First-principles data

rhombohedral BaRh$_4$O$_8$ [R$\bar{3}$m] | r2SCAN | formation energy per atom -1.3 eV per atom
orthorhombic KInSe [Cmcm] | r2SCAN+rVV10 | formation energy per atom -1.0 eV per atom
monoclinic CrSbS$_2$ [Pc] | r2SCAN+rVV10 | formation energy per atom -0.7 eV per atom
triclinic Ag$_3$Au$_5$ [P$\bar{1}$] | r2SCAN | formation energy per atom -0.1 eV per atom
triclinic C$_{11}$H$_{15}$N$_3$O$_6$ [P$\bar{1}$] | r2SCAN+rVV10 | formation energy per atom -0.3 eV per atom
tetragonal Cu$_2$AuZn [P4/mmm] | r2SCAN | formation energy per atom -0.1 eV per atom
cubic YAg$_3$Ti$_4$O$_{12}$ [Im$\bar{3}$] | r2SCAN | formation energy per atom -2.5 eV per atom
orthorhombic NaPbCuO$_4$ [Imma] | r2SCAN | formation energy per atom -1.0 eV per atom
SrLaSi2 [Cmcm] | r2SCAN | formation energy per atom -0.7 eV per atom
monoclinic Ni$_5$Pd$_2$Pt$_2$ [C2/m] | r2SCAN | formation energy per atom 0.0 eV per atom
Pu2CuSi2 [C2/m] | r2SCAN | formation energy per atom -0.6 eV per atom
orthorhombic Tc$_2$Ru$_5$Ir [Amm2] | r2SCAN | formation energy per atom -0.1 eV per atom
AcGaSe2 [P21/m] | r2SCAN+rVV10 | formation energy per atom -1.6 eV per atom
tetragonal Ba$_8$In [I4/mmm] | r2SCAN | formation energy per atom -0.1 eV per atom
rhombohedral MgTi$_4$S$_8$ [R$\bar{3}$m] | r2SCAN | formation energy per atom -1.6 eV per atom
orthorhombic CePtSn [Pnma] | r2SCAN | formation energy per atom -1.1 eV per atom
Y3Co2Ga9 [Immm] | r2SCAN | formation energy per atom -0.5 eV per atom
Mg5PdAu4 [P4/mmm] | r2SCAN | formation energy per atom -0.6 eV per atom
orthorhombic dicopper tin trisulfide (Cu$_2$SnS$_3$) [Cmc2$_1$] | r2SCAN | formation energy per atom -0.4 eV per atom; vs measured: Cu2SnS3 (Cc): formation enthalpy = -264 kJ/mol (from its formation enthalpy from sulphides)
hexagonal Ce$_5$AgSn$_3$ [P6$_3$/mcm] | r2SCAN | formation energy per atom -0.7 eV per atom
trigonal TaW$_4$Mo [P$\bar{3}$m1] | r2SCAN | formation energy per atom -0.1 eV per atom
rhombohedral CaAg$_2$MnBr$_6$ [R$\bar{3}$] | r2SCAN+U+rVV10 | formation energy per atom -1.2 eV per atom
tetragonal Ta$_3$Ru$_4$Ga [P4/mmm] | r2SCAN | formation energy per atom -0.5 eV per atom
monoclinic Pt$_4$Zn$_5$Ga$_2$ [P2/m] | r2SCAN | formation energy per atom -0.5 eV per atom
monoclinic CsBiN [C2/m] | r2SCAN+rVV10 | formation energy per atom -0.3 eV per atom
Mg(BF4)2 [C2/c] | r2SCAN+rVV10 | formation energy per atom -3.3 eV per atom
BaRhGe [P21/c] | r2SCAN | formation energy per atom -0.7 eV per atom
tetragonal SrHg$_4$F$_{10}$ [I4/m] | r2SCAN | formation energy per atom -2.1 eV per atom
monoclinic barium orthogermanate (Ba$_2$GeO$_4$) [P2$_1$/m] | r2SCAN | formation energy per atom -2.6 eV per atom
cubic Cs$_2$BiPaO$_6$ [Fm$\bar{3}$m] | r2SCAN | formation energy per atom -2.2 eV per atom
monoclinic Pt$_2$Ag$_8$Au [C2/m] | r2SCAN | formation energy per atom 0.0 eV per atom
Mg3Pd12In [P4/mmm] | r2SCAN | formation energy per atom -0.5 eV per atom